Simulation summary

In the lab, CsNO3 (P31) shows a formation enthalpy of -118.11 kcal/mol, or -1.0244 eV/atom (298 K).
Q: What does rVV10 give for phase II CsNO3?
A: The formation energy is -1.11 eV/atom.

As measured, Be (P63/mmc) has a shear modulus of 136 GPa (hcp), a Young's modulus of 293 GPa (hcp), a Poisson's ratio of 0.05 (hexagonal), a C11 of 288.8 GPa (hcp, single crystal, 298 K), a C12 of 26.7 GPa (hcp, single crystal) and a C13 of 14 GPa (single crystal, 298 K, adiabatic).
Q: What does HSE06 give for Be (space group P6_3/mmc)?
A: The isotropic modulus of rigidity is 168 GPa, the polycrystalline Young's modulus E is 348 GPa, the isotropic Poisson ratio ν is 0.0361, the C11 is 322 GPa, the C12 is 25.2 GPa and the C13 is 8.4 GPa.

When TlPbI3 (Cmcm) is measured, the band gap is 2.3 eV.
Task: estimate the r²SCAN result for thallium lead iodide (TlPbI3) (space group Cmcm).
Answer: theoretical electronic band gap 2.52 eV

Q: What does revPBE+D3 give for thallium tantalum sulfide (Tl4Ta2S11) (space group P-1) (remark: D3 may have made this false; it relaxed far from the starting structure)?
A: The lattice parameter along the a axis is 8.561 Å, the lattice constant b is 8.739 Å, the c-axis length is 13.531 Å, the lattice angle α is 69.66 deg, the unit-cell angle β is 87.55 deg and the interaxial angle gamma is 85.06 deg.

When Cu3PS4 (Pmn21) is measured, the volume is 17.52 Å³/atom (diffraction).
Q: What does PBEsol give for Cu3PS4 (space group Pmn21)?
A: The volume per atom is 16.7 A^3/atom.

Q: What does r2SCAN+U give for lead manganese oxide (Pb2MnO4) (space group P-42_1c)?
A: The theoretical electronic band gap is 1.68 eV.

As measured, SiP (Cmc21) has a = 3.526, b = 20.563, c = 13.666 Å (293 K, diffraction, on the paper's own axes).
Q: What does rev-vdW-DF2 give for orthorhombic SiP (space group Cmc2_1)?
A: The lattice parameter along the a axis is 3.528 Å, the lattice constant b is 20.588 Å and the c-axis length is 13.571 Å.

When LaCuO2 (R-3m) is measured, the highest zone-centre phonon is 652 cm⁻¹ (3-layer polytype, powder, Raman).
Task: estimate the r2SCAN+D4 result for delafossite LaCuO2 (space group R-3m) (remark: without LO-TO splitting).
Answer: top zone-centre optical mode 656 cm^-1